Calculated properties

As measured, PbSe (rocksalt, Fm-3m) at ambient pressure has a smallest direct gap of 0.29 eV (300 K).
Q: What does HISS+SOC give for PbSe (P21/m, no. 11) (P = 1.5 GPa)?
A: The calculated E_g (direct) is 0.827 eV.

Q: What does DFT-PBEsol give for Ba4Br3I2P (Cm, no. 8)?
A: The θ_D from elastic constants is 135.6 K.

Q: What does SevenNet-l3i5 (machine-learned potential) give for C4MoTa2V (R3m, no. 160)?
A: The heat of formation is -0.41 eV per atom.

Task: estimate the mBEEF result for RbMgTlF4 (I4mm).
Answer: mean atomic volume 16.9 Å³/atom

Q: What does DFT-PBEsol give for HfTe2 (P-3m1, no. 164)?
A: The θ_D from elastic constants is 173.4 K.

Q: What does DFT-HSE06 give for CN4V2Zr3 (P3m1, no. 156) (remark: doubtful)?
A: The heat of formation is -1.00 eV per atom.

Task: estimate the optPBE-vdW result for ordered MgAgGaSe1.5S1.5 (P1, no. 1).
Answer: calculated band gap 0.50 eV

Task: estimate the SevenNet-0 (machine-learned potential) result for Ga2Ni2Sc (I4/mmm, no. 139).
Answer: heat of formation -0.50 eV per atom

In the lab, unstrained AsB (zinc blende, F-43m) shows a smallest direct gap of 4.12 eV (300 K, spectroscopic ellipsometry).
Task: estimate the DFT-HSE06 result for wurtzite AsB (P63mc, no. 186) (-4.5% axial strain along [0001] at fixed cross-section).
Answer: calculated E_g (direct) 2.568 eV

Task: estimate the DFT-HSE06 result for AgAl2Sc3Se8 (R3m, no. 160).
Answer: maximum phonon frequency at Γ (simulation cell) 339.5 1/cm and energy of mixing ΔE_mix (reference states: Sc5AgSe8 and Al5AgSe8, both in space group F-43m) -1.028 meV/atom

Task: estimate the N12-SX result for KSTl (P3m1, no. 156).
Answer: calculated band gap 2.32 eV

Q: What does r2SCAN+D3(BJ) give for LiTeO3F (C2/m)?
A: The maximum phonon frequency at Γ (simulation cell) is 893.0 1/cm.

Q: What does PBEsol+D3(BJ) give for InBi (P4/nmm) (remark: doubtful: it relaxed to a cell whose proportions differ from the given one's by over 8%)?
A: The calculated band gap is 0.00 eV.

Task: estimate the BLYP result for C4NbZr3 (Cmmm, no. 65).
Answer: heat of formation -0.93 eV per atom

Task: estimate the DFT-PBEsol result for GeZr (P63/mmc, no. 194).
Answer: heat of formation -0.82 eV per atom

Q: What does DFT-PBEsol give for Ga2Al3Sb5 (I-4m2)?
A: The heat of formation is -0.12 eV per atom.